{"compound": "Al3C4Nb3Si2", "space_group": "P-3m1", "method": "PBEsol", "compression modulus [GPa]": 182}
{"compound": "Al2GaN4Sc", "space_group": "Pmm2", "system": "+1.5% biaxial strain in the (001) plane", "method": "HSE06", "theoretical band gap E_g [eV]": 3.83}
{"compound": "Li3N", "space_group": "Pm-3m", "system": "+2% uniaxial strain along [001]", "method": "WC", "volume [Å³ per atom]": 15.0, "experimental value": "unstrained Li3N (P6/mmm): volume = 11.36 Å³/atom (diffraction)"}
{"compound": "V3MoCu4Al4", "space_group": "I4mm", "method": "PET-MAD-S 1.6 (machine-learned potential)", "Γ-point frequency of the computational cell's topmost phonon branch [1/cm]": 329.8, "mixing energy relative to VCuAl and MoCuAl in the P4/nmm structure [meV atom⁻¹]": -5.339}
{"compound": "Eu4O4SSe", "space_group": "C2/m", "method": "r2SCAN", "heat of formation [eV atom⁻¹]": -2.83}
{"compound": "CNNbW", "space_group": "Pmma", "method": "PBEsol", "ρ(300 K) [μΩ cm]": 16.7}
{"compound": "Pt2S8Se2Sn3", "space_group": "P3m1", "system": "-1.5% uniaxial strain along [11-20]", "method": "rVV10", "volume [Å³ per atom]": 22.3}
{"compound": "In2N3Sc", "space_group": "P-3m1", "system": "-1.5% biaxial strain in the (0001) plane, other dimensions held", "method": "PBEsol", "theoretical band gap E_g [eV]": 1.31}
{"compound": "Pt3Se2", "space_group": "R32", "method": "r2SCAN", "density of states N(E) averaged over approximately E_F ± 0.2 eV [states/eV per atom]": 0.368, "polarization-averaged intraband plasma energy [eV]": 3.501, "intraband plasma frequency ω_p (E ∥ ab) [eV]": 3.308, "c-axis Drude plasma frequency [eV]": 3.858, "bulk resistivity × MFP, directional mean [10⁻¹⁶ Ω m²]": 19.64, "basal-plane resistivity scaling figure of merit (ρ_0λ) [10⁻¹⁶ Ω m²]": 21.65}
{"compound": "Br4Cs2Pd", "space_group": "I4/mmm", "method": "r2SCAN", "density ρ [g/cm³]": 3.813, "mean NN distance [Å]": 2.820, "a-axis length [Å]": 7.855, "lattice constant c [Å]": 9.764, "mean distance between the cesium site and the 8 closest atoms [Å]": 3.711}
{"compound": "Li2O4SrTi", "space_group": "I-42m", "method": "BEEF-vdW", "direction-averaged hole mass m_h (harmonic mean) [m_e]": 3.438, "isotropic shear modulus μ (Hill approximation) [GPa]": 36.00, "Young's modulus E in the Hill approximation [GPa]": 93.12, "single-crystal elastic constant C11 [GPa]": 160.7, "single-crystal elastic constant C12 [GPa]": 58.36}
{"compound": "ceria (CeO2)", "system": "+2% biaxial strain in the (001) plane, other dimensions held", "method": "DD-r2SCANH", "theoretical smallest direct gap [eV]": 3.178, "experimental value": "unstrained CeO2 (fluorite, Fm-3m): smallest direct gap = 3.37 eV (powder, diffuse reflectance)"}
{"compound": "As4Ga5Sb", "space_group": "Cm", "method": "r2SCAN", "lowest zone-center optical phonon frequency (negative if imaginary) [1/cm]": 59.36}
{"compound": "Hg3Mg2Se3SnTe3", "space_group": "Cm", "system": "on the lattice of Mg2ZnHg3Se3Te3", "method": "HSE06", "lowest zone-center optical phonon frequency (negative if imaginary) [1/cm]": 21.28}
{"compound": "La4Pt4MgCd", "space_group": "C2/m", "method": "WC", "density of states N(E) averaged over approximately E_F ± 0.4 eV [states/eV per atom]": 0.715}
{"compound": "AgF6Ti", "space_group": "P-1", "system": "+1.5% biaxial strain in the (001) plane", "method": "BLYP", "net magnetic moment μ [Bohr magnetons per atom]": 0.12}